We ran HSE06 on Nb3Mo2CrC2N4 (Cm) and found that its average volume per atom is 10 Å³/atom. We ran HSE06 on SnSi2Ge6C (Cm) and found that its average volume per atom is 21 Å³/atom. When SrSeO4 (Cmcm) is calculated with PBEsol, the average volume per atom is 16 Å³/atom. Measurements on SrSeO4 (P21/c) find a volume of 14.52 Å³/atom (diffraction). When arsenopyrite-type iridium pernitride is calculated with MACE-MPA-0 (machine-learned potential) (remark: doubtful), the average volume per atom is 9 Å³/atom. When CsRbNaAs (P6_3mc) is calculated with r2SCAN, the average volume per atom is 38 Å³/atom. When HfZrAl3 (C2) is calculated with r2SCAN, the average volume per atom is 18 Å³/atom. When RaSb2O6 (C2/m) is calculated with PBEsol (remark: doubtful: the cell isn't fully relaxed), the average volume per atom is 16 Å³/atom. When InAlSbAs (P3m1) is calculated with r2SCAN, the average volume per atom is 29 Å³/atom.